Calculated properties

At the HISS level, a neutral Lu vacancy defect in Lu₂Ge₂O₇ (C2/m, monoclinic) (33-atom cell) shows a calculated widest gap near the Fermi level of 3.285 eV, a calculated gap between filled and empty levels of 0.149 eV, a net spin moment of the cell of 3 μB and a largest spin moment on one atom of 0.667 μB.
At the PBEsol level, a Nb-for-Si substitution (6-fold site) in BaSi₄O₉ (P6̄c2, hexagonal) (1 in 8) shows a calculated widest gap near the Fermi level of 3.691 eV and a calculated gap between filled and empty levels of 0.000 eV.
According to HSE06, Na₂PbMnCl₆ (sodium lead manganese chloride) (R3, rhombohedral) has a calculated widest gap near the Fermi level of 4.561 eV, a calculated gap between filled and empty levels of 4.561 eV and a largest spin moment on one atom of 4.629 μB.
At the r2SCAN0 level, a neutral N vacancy defect (next to 1 In and 5 Sc) in YSc₃In₂N₆ (yttrium scandium indium nitride) (Amm2, orthorhombic) (24-atom cell) shows a calculated widest gap near the Fermi level of 1.433 eV and a calculated gap between filled and empty levels of 0.000 eV.
According to MS1, Si₂CN₄ (Aea2, orthorhombic) has a calculated widest gap near the Fermi level of 5.016 eV and a calculated gap between filled and empty levels of 5.016 eV.
At the HSE06 level, a neutral Pb vacancy (site 3 of 4) in Pb4Sn3S7 (Cm) (42-atom cell) shows a calculated widest gap near the Fermi level of 0.682 eV and a calculated gap between filled and empty levels of 0.682 eV.
According to HISS, a K-for-Cs substitution in CsMg₂Zn₂As₃ (cesium magnesium zinc arsenide) (P4̄m2, tetragonal) (1 in 4) has a calculated widest gap near the Fermi level of 1.777 eV and a calculated gap between filled and empty levels of 1.777 eV.
At the BEEF-vdW level, an I-for-Te substitution (site 2 of 3) in ordered ZnS₀.₂₅Te₀.₇₅ (R3m, rhombohedral) (1 in 12) shows a calculated widest gap near the Fermi level of 0.492 eV and a calculated gap between filled and empty levels of 0.000 eV.
According to HSE06+SOC, Y₂S₂Se (Immm, orthorhombic) has a calculated widest gap near the Fermi level of 2.810 eV and a calculated gap between filled and empty levels of 2.810 eV.
According to HSE06, a neutral N vacancy (site 6 of 6) in HfGeSiN4 (Cm) (28-atom cell) has a calculated widest gap near the Fermi level of 0.369 eV and a calculated gap between filled and empty levels of 0.000 eV.
In experiments on undoped HfS3 (monoclinic P2_1/m, P21/m), the band gap is 2.45 eV (single crystal, UV-VIS absorption). At the DD-r2SCANH level, a Na-for-Hf substitution in HfS₃ (hafnium sulfide) (P2₁/m, monoclinic) (1 in 8) shows a calculated widest gap near the Fermi level of 0.834 eV, a net spin moment of the cell of 1 μB and a largest spin moment on one atom of 0.218 μB.
At the HISS level, a N-for-O substitution (5-fold site) in Na₂AuCoO₄ (sodium gold cobalt oxide) (Amm2, orthorhombic) (1 in 16) (remark: not the ground state) shows a calculated widest gap near the Fermi level of 3.808 eV, a calculated gap between filled and empty levels of 3.808 eV, a net spin moment of the cell of 9 μB and a largest spin moment on one atom of 1.885 μB.